| Formula | Space group | Case | Functional | Remark | Result | measured |
|---|---|---|---|---|---|---|
| Hf₆Te₃Se | Amm2 | - | rVV10 | - | electronic DOS in a window of about ±0.4 eV centered on the Fermi energy 0.569 states/eV per atom; G_VRH 33.51 GPa; polycrystalline Young's modulus (Hill) 82.85 GPa; Γ-point frequency of the computational cell's topmost phonon branch 179.9 cm-1; energy relative to the composition-weighted average of Hf₃Te₂ and Hf₃Se₂ in their I4/mmm forms 6.588 meV/atom; Poisson's ratio (Voigt–Reuss–Hill average) 0.236 | - |
| Be₂Zn₄S₅Se | P3m1 | - | DFT-r2SCAN | - | mass per unit volume 3.907 g/cc; mean distance to the closest neighbouring atom 2.232 Å; lattice parameter a 3.721 Å; cell length c 18.39 Å; mean Be-site bond distance (CN = 4) 2.203 Å | - |
| Rb2SnHg2Te4 | C2/m | - | HSEsol | - | calculated band gap 0.7 eV | - |
| ScGa2AlN4 | Pmm2 | - | DFT-PBEsol | - | ΔE_f -1.0 eV atom⁻¹ | - |
| Rh₂PdZn₃ | P4/mmm | - | DFT-r2SCAN | - | electronic DOS in a window of about ±0.2 eV centered on the Fermi energy 0.365 states/eV per atom | - |
| SrHfCoAs₂ | I4̄m2 | - | PET-OMat-S (machine-learned potential) | without LO-TO splitting | highest phonon wavenumber at q = 0 (without LO–TO splitting) 239 cm-1 | - |
| ZrTiO₄ | C2 | biaxial ε_∥ = -1.5%, (001) plane | DFT-PBEsol | - | volume per atom 13 A^3/atom | - |
| Ti₃Si₂ | P4/mbm | - | HISS | - | electronic DOS in a window of about ±0.2 eV centered on the Fermi energy 0.512 states/eV per atom | - |
| InGa6As5Sb2 | Imm2 | at 4.5 GPa | DFT-PBEsol | - | lowest q = 0 optical phonon frequency ν_opt (minus sign if imaginary) 17.93 cm-1 | - |
| Sc₂Pb | P6₃/mmc | - | DFT-PBEsol | without LO-TO splitting | highest phonon wavenumber at q = 0 (without LO–TO splitting) 219 cm-1 | - |
| BaRh2Sn | R-3m | +0.75% uniaxial strain along [0001] | HSE12s | - | calculated band gap 0.0 eV | - |
| NbIr3 | Pm-3m | - | AM05 | - | electronic DOS in a window of about ±0.2 eV centered on the Fermi energy 0.406 states/eV per atom; average v_F 5.938 10⁵ m/s | - |
| Fe₂Sb₂O₇ | C2/m | - | PBEsol+U | not the ground state | electronic DOS in a window of about ±0.4 eV centered on the Fermi energy 0.133 states/eV per atom; spin polarization near the Fermi level -88.60 %; largest local spin magnetic moment μ_spin 3.825 μ_B | - |
| HgTaPd | P4/nmm | - | DFT-r2SCAN | - | lowest q = 0 optical phonon frequency ν_opt (minus sign if imaginary) 17.48 cm-1 | - |
| BaMgAg₂Zn | Imm2 | - | DFT-PBEsol | - | bulk modulus B 47 GPa | - |
| Cu₂MnSiSe₄ | I4̄2m | biaxial ε_∥ = +0.8%, (001) plane | r2SCAN+rVV10 | - | net spin moment 0.6 μB/atom | - |
| NaZnSb | P6̄m2 | - | DFT-r2SCAN | - | volume per atom 27 A^3/atom | NaZnSb (P4/nmm): volume 24.61 Å³/atom (diffraction) |
| TaPtIn | F-43m | - | MS2 | - | ΔE_f -0.4 eV atom⁻¹ | - |
| SrGeO₂ | Pmmn | - | DFT-PBEsol | - | mean electronic dielectric constant ε_∞ 4.048; zero-frequency electronic refractive index (directional average) 2.012 | - |
| MoSSe | P2₁/m | - | r2SCAN+rVV10 | - | lowest q = 0 optical phonon frequency ν_opt (minus sign if imaginary) 132.1 cm-1 | - |
| WV₂ | Fd3̄m | lattice parameters set to TaV₂ values | DFT-r2SCAN | - | mean distance to the closest neighbouring atom 2.657 Å; mean W-site bond distance (CN = 16) 2.979 Å | - |
| V2TaSn | Cmcm | - | DFT-r2SCAN | - | lowest q = 0 optical phonon frequency ν_opt (minus sign if imaginary) 88.82 cm-1 | - |
| KAuSe2 | P4/mbm | - | r2SCAN+D3(BJ) | - | calculated band gap 1.0 eV | - |
| Zr₂SnS₂Se₄ | P3m1 | - | HISS | - | calculated band gap 1.2 eV | - |
| MgCd₄Te₂Se₃ | P1 | - | DFT-PBEsol | - | average electron effective mass 0.08 m_0 | - |
| AgSiAs | R3m | - | PET-OMat-S (machine-learned potential) | - | ΔE_f 0.1 eV atom⁻¹ | - |
| CsAcTeSe | R3m | +1% [112̄0] uniaxial strain, lateral dimensions fixed | DFT-r2SCAN | - | static dielectric constant 11 | - |
| Ga₅Al₃Sb₈ | P3m1 | - | DFT-PBEsol | doubtful: the gap is so narrow that the bands may be inverted | hole effective mass m_h* harmonically averaged over directions 0.070 m_0 | - |
| YAgOSe | P4/nmm | - | MS-PBEl | - | volume per atom 18 A^3/atom | - |
| TiV₂WN₄ | P3m1 | - | DFT-HSE06 | - | volume per atom 9 A^3/atom | - |
| V₃Mo | Fm3̄m | - | DFT-r2SCAN | - | mass per unit volume 7.461 g/cc; mean distance to the closest neighbouring atom 2.620 Å; lattice parameter a 6.050 Å; avg. distance from Mo to its 8 NNs 2.620 Å; avg. distance from V to its 8 NNs 2.620 Å | - |
| VRuFe₄ | F4̄3m | - | DFT-PBEsol | doubtful | volume per atom 11 A^3/atom | - |